r2SCAN predicts that spinel FeCr2S4 [Fd-3m] has a DOS within ~0.4 eV of E$_F$ of 0.374 states/eV per atom, an electron spin polarization in an energy window around E$_F$ of 98.77 % and a largest on-site spin moment of 3.327 Bohr magnetons. In the lab, it shows an ordered moment of 4.2 μB (powder, for Fe, neutron diffraction). BLYP gives HfZrMo4N6 [R3] (-0.8% biaxial strain in the (0001) plane) a DOS within ~0.4 eV of E$_F$ of 0.406 states/eV per atom. PBE gives trimolybdenum phosphide [I$\bar{4}$2m] (uniaxial strain ∥ [001]: -0.75%) a DOS within ~0.4 eV of E$_F$ of 0.666 states/eV per atom. r2SCAN gives GeSi$_9$C$_2$ [P3m1] (+2.25% biaxial (0001) strain at constant perpendicular cell length) a DOS within ~0.4 eV of E$_F$ of 0.061 states/eV per atom.